Computed values

MoS2 in P63/mmc was studied in HSE06+D3, where its volume equals 17 Å³ per atom. Experimentally, it has a volume of 17.86 Å³/atom (diffraction).
Within r2SCAN, tetragonal CaPd2Si2 in I4/mmm, tetragonal is found to have a volume of 17 Å³ per atom.
Within r2SCAN, M'-DyO4Ta is found to have a volume of 12 Å³ per atom. Experiment gives it a volume of 12.36 Å³/atom (diffraction).
Within r2SCAN, rhombohedral HgKPd3S2 in R-3m, rhombohedral is found to have a volume of 24 Å³ per atom.
hexagonal AlC2Sc2Ta in P63/mmc, hexagonal was studied in r2SCAN, where its volume equals 15 Å³ per atom.
tetragonal BaCa2Sn2Sr in P4mm, tetragonal was studied in r²SCAN+rVV10, where its volume equals 37 Å³ per atom.
BaHgS2 in R-3m was studied in r²SCAN+rVV10, where its volume equals 38 Å³ per atom. In the lab, BaHgS2 (Pmc21) shows a volume of 27.86 Å³/atom (296 K, diffraction).
Within r2SCAN, hexagonal AsDy2Ni2 in P63/mmc, hexagonal is found to have a volume of 20 Å³ per atom.
rhombohedral Bi2GeTe4 in R-3m, rhombohedral was studied in HSE06+D3, where its volume equals 30 Å³ per atom. Measurements on it find a volume of 29.61 Å³/atom (diffraction).
NaAuAs2I8 in C2 was studied in r2SCAN, where its volume equals 40 Å³ per atom.
Sc3IrC4 in Immm was studied in r2SCAN, where its volume equals 12 Å³ per atom. Experimentally, Sc3IrC4 (C2/m) has a volume of 11.57 Å³/atom (diffraction).
tetragonal BaCu2 in I41/amd, tetragonal was studied in r2SCAN, where its volume equals 24 Å³ per atom.